Q: What does r2SCAN give for FeS [P321]?
A: The maximum local magnetic moment is 3.19 μB and the volume magnetization μ0M is 0.00 T.
Measurements on FeS (P-62c) find an ordered moment of 3.21 μB (for Fe).

Q: What does r2SCAN+rVV10 give for monoclinic BiAlV3 [No. 6]?
A: The maximum local magnetic moment is 2.07 μB, the volume magnetization μ0M is 0.00 T and the magnitude of the spin polarization at the Fermi level is 0.00 %.

Task: estimate the r2SCAN result for monoclinic ScY3Si3 [No. 14] (remark: the magnetic order is undecided).
Answer: maximum local magnetic moment 0.26 μB, volume magnetization μ0M 0.09 T, magnitude of the spin polarization at the Fermi level 31 % and lowest energy among non-FM spin configurations, referenced to FM 5 meV per magnetic atom

Task: estimate the r2SCAN result for monoclinic WNbSrTe5 [No. 6].
Answer: maximum local magnetic moment 0.46 μB, volume magnetization μ0M 0.01 T, magnitude of the spin polarization at the Fermi level 18 % and lowest energy among non-FM spin configurations, referenced to FM 5 meV per magnetic atom

Q: What does r2SCAN+U+rVV10 give for trigonal RhGaFeCuO5 [No. 156] (remark: the magnetic order is undecided)?
A: The maximum local magnetic moment is 3.71 μB, the volume magnetization μ0M is 0.20 T and the lowest energy among non-FM spin configurations, referenced to FM is -313.6 meV per magnetic atom.

Task: estimate the r2SCAN+U result for triclinic Ni2SiO5 [No. 2] (remark: the magnetic order is undecided).
Answer: maximum local magnetic moment 1.72 μB, volume magnetization μ0M 0.03 T and lowest energy among non-FM spin configurations, referenced to FM -1 meV per magnetic atom

Task: estimate the r2SCAN+U result for orthorhombic PdMn3F8 [No. 65].
Answer: maximum local magnetic moment 4.27 μB, volume magnetization μ0M 0.22 T and lowest energy among non-FM spin configurations, referenced to FM -51 meV per magnetic atom

Task: estimate the r2SCAN+U+rVV10 result for BiCrGeO5 [P212121] (remark: the magnetic order is undecided).
Answer: maximum local magnetic moment 2.42 μB, volume magnetization μ0M 0.38 T and lowest energy among non-FM spin configurations, referenced to FM 0.0 meV per magnetic atom